gamma-triphosphorus pentanitride in Imm2, No. 44 by SCAN+rVV10 => volume 9 Å³ per atom [experimental value: volume = 9.25 Å³/atom (diffraction)]